DFT results

At the SevenNet-l3i5 (machine-learned potential) level, AgSc₄AlSe₈ (space group P4̄2m, tetragonal) (+2.4% uniaxial deformation along [100]) shows a mean atomic volume of 30.9 Å³/atom.
At the DFT (r2SCAN) level, ordered Mg₀.₁₂₅Zn₀.₈₇₅Se (space group I4̄2m, tetragonal) shows a mean atomic volume of 23.1 Å³/atom.
At the BLYP level, Ti3Ag (space group Pm-3m) shows a mean atomic volume of 17.8 Å³/atom. In the lab, Ti3Ag (P4/mmm) shows a volume of 17.31 Å³/atom (diffraction).
According to DFT (r2SCAN), CaCoOS (space group Cmc2₁, orthorhombic) has a mean atomic volume of 16.7 Å³/atom.
According to DFT (PBEsol), In2Al5P6As (space group R3m) (+0.75% biaxial strain in the (11-20) plane) has a mean atomic volume of 22.4 Å³/atom.
According to HSE06+D3, InAlS₂Se (space group Cmc2₁, orthorhombic) ((010) in-plane biaxial strain of +1.5%) has a mean atomic volume of 24.0 Å³/atom.
At the DFT (r2SCAN) level, Ba₃Nb₂SnO₉ (space group P3̄m1, trigonal) shows a mean atomic volume of 14.0 Å³/atom.
According to SevenNet-0 (machine-learned potential), LaRh₆Ge₄ (space group P6̄m2, hexagonal) has a mean atomic volume of 16.2 Å³/atom.
According to PET-OMat-S (machine-learned potential), anti-CdCl2-type cesium oxide ((0001) in-plane biaxial strain of -1.5%) has a mean atomic volume of 35.6 Å³/atom. Experiment gives unstrained Cs2O (R-3m) a volume of 33.10 Å³/atom (diffraction).
At the DFT (PBEsol) level, V₅Te₄ (space group I4/m, tetragonal) (under an applied pressure of 1.5 GPa) shows a mean atomic volume of 19.3 Å³/atom.
According to DFT (PBEsol), MnPtPdZn (space group F4̄3m, cubic) (under an applied pressure of 4 GPa) has a mean atomic volume of 13.8 Å³/atom.
According to DFT (r2SCAN), NiZnSi6N6 (space group Fm-3m) has a mean atomic volume of 28.5 Å³/atom.
At the MS-PBEl level, BiSbTe₃ (space group R3m, rhombohedral) (remark: doubtful: it relaxed to a cell whose proportions differ from the given one's by over 8%) shows a mean atomic volume of 31.6 Å³/atom.
According to BEEF-vdW, Ta2W3Ru4 (space group P-3m1) has a mean atomic volume of 15.9 Å³/atom.
At the DFT (PBEsol) level, Ni₈AuCuSn₂ (space group P3m1, trigonal) shows a mean atomic volume of 12.4 Å³/atom.
According to SevenNet-0+D3(BJ) (machine-learned potential), ordered YIn₀.₅Ga₀.₅CO (space group P3m1, trigonal) has a mean atomic volume of 14.7 Å³/atom.